Simulation summary

r2SCAN gives MgAuZn2Se4 (space group I-42m) ((001) biaxial strain, ε_∥ = +2.4%, ε_⊥ = 0) a computed E_g of 0.00 eV. HISS predicts that RhSi2 (space group Fm-3m) has an average volume per atom of 14.6 Å³ per atom. MS1 gives NiAl2 (space group I4/mcm) an average volume per atom of 13.7 Å³ per atom. HSE06 predicts that Ba2LaHfO6 (space group C2/m) (remark: doubtful: a missing or small moment may come from starting with too little spin, or none) has a density of states within about 0.4 eV of the Fermi energy of 0.788 states/eV per atom. HSE06 predicts that CsFeF6 (space group R-3m) has a m_h* (harmonic average over directions) of 6.015 m₀. PBEsol predicts that CsRb5Au2Br4 (space group C2/m) (-1.5% biaxial strain in the (001) plane) has an ε(0) of 5.7. HSE06 predicts that PtAgCu (space group I4mm) (remark: doubtful) has an average band velocity magnitude at E_F of 11.04 10⁵ m/s. PBEsol predicts that Ca5B3O9F (space group Cm) (at 6 gigapascals) has an average volume per atom of 11.7 Å³ per atom. In the lab, Ca5B3O9F (Cm) at ambient pressure shows a volume of 12.59 Å³/atom (diffraction). HSE06 predicts that Hf3CO2 (space group I4/mmm) (fixed Hf3CN2 cell) has a density of states within about 0.2 eV of the Fermi energy of 0.301 states/eV per atom. r2SCAN gives Mn2AlGe (space group I4mm) a lattice parameter a of 2.743 Å, a c-axis lattice parameter of 14.15 Å, a crystallographic density D_x of 6.535 g cm⁻³, a nearest-neighbor distance averaged over all atoms of 2.428 Å, a smallest first-neighbour distance of manganese of 2.336 Å and a maximum first-shell bond length around manganese of 2.930 Å. LDA gives La3AlS (space group Pm-3m) a computed E_g of 0.00 eV. WC gives wurtzite beryllium selenide (space group P63mc) (+1.5% shear, axes [1-100] and [11-20]) a computed minimum direct band gap of 3.844 eV. When unstrained BeSe (zincblende, F-43m) is measured, the smallest direct gap is 5.5 eV (direct gap at zone centre). r2SCAN predicts that α-molybdenum diboride (space group P6/mmm) has a density of states within about 0.2 eV of the Fermi energy of 0.479 states/eV per atom and an average band velocity magnitude at E_F of 6.576 10⁵ m/s. HSE06 gives SrSn3O4 (space group P-62c) a computed minimum direct band gap of 2.391 eV. PBEsol predicts that BeCd2Te3 (space group P3m1) ((0001) plane strained biaxially by -1.2%) has an average volume per atom of 29.5 Å³ per atom. OFR2 predicts that Fr2LuAgI5Br (space group I4mm) has a m_e* of 0.25 m₀.